When CoPdNi4 (space group F-43m, no. 216) is calculated with WC (remark: doubtful), the magnetization M is 0.75 μB/atom. When NbFePt2 (space group P4/mmm, no. 123) is calculated with HSE06, the magnetization M is 0.50 μB/atom. When BaMn2Sb2 (space group I4/mmm) (+1% uniaxial strain along [100]) is calculated with MS-B86bl (remark: not the ground state), the magnetization M is 1.59 μB/atom. When YCoF6 (space group R-3, no. 148) is calculated with HLE17, the magnetization M is 0.50 μB/atom. When NiMoO3 (space group R-3, no. 148) ((0001)-plane biaxial strain: +1%) is calculated with HSE06 (remark: doubtful: the run may have ended in a false, metastable or unconverged electronic or spin state), the magnetization M is 0.20 μB/atom. We ran r2SCAN on MnHfF6 (space group R-3) (on the lattice of MnTiF6) and found that its magnetization M is 0.62 μB/atom. We ran OFR2 on Heusler MnNi2Sb (space group Fm-3m) and found that its magnetization M is 1.00 μB/atom. When it is measured, the saturation moment per atom is 0.8175 μB (low-temperature magnetization). When CsCl-type VFe is calculated with LDA, the magnetization M is 0.35 μB/atom. Experimentally, VFe (Pm-3m) has a saturation moment per atom of 0.49 μB (CuZn type, 0 K, ordered state). When W3Pt6CoCu2 (space group Cmmm, no. 65) is calculated with optB88-vdW, the magnetization M is 0.20 μB/atom. When TaWV2S8 (space group Pmm2, no. 25) is calculated with HSEsol, the magnetization M is 0.24 μB/atom. We ran r2SCAN+rVV10 on Co4PtNi (space group P6/mmm, no. 191) and found that its magnetization M is 1.52 μB/atom. When Ca2Co3Au (space group R-3m, no. 166) ((10-10)-plane biaxial strain: -1%) is calculated with r2SCAN, the magnetization M is 0.65 μB/atom. When Heusler TiCo2Si is calculated with WC, the magnetization M is 0.50 μB/atom. Experimentally, it has a saturation moment per atom of 0.49 μB (L2_1 Heusler, 5 K, SQUID magnetometry). When Ba2MnZn2As2O2 (space group I4/mmm, no. 139) ((001)-plane biaxial strain: +0.5%) is calculated with PBEsol, the magnetization M is 0.52 μB/atom. When Fe2Co (space group Cmmm, no. 65) is calculated with PBEsol, the magnetization M is 2.27 μB/atom. When WVS3Se (space group P3m1, no. 156) ((0001) in-plane biaxial strain of +1.5%, no out-of-plane cell relaxation) is calculated with PBEsol, the magnetization M is 0.13 μB/atom.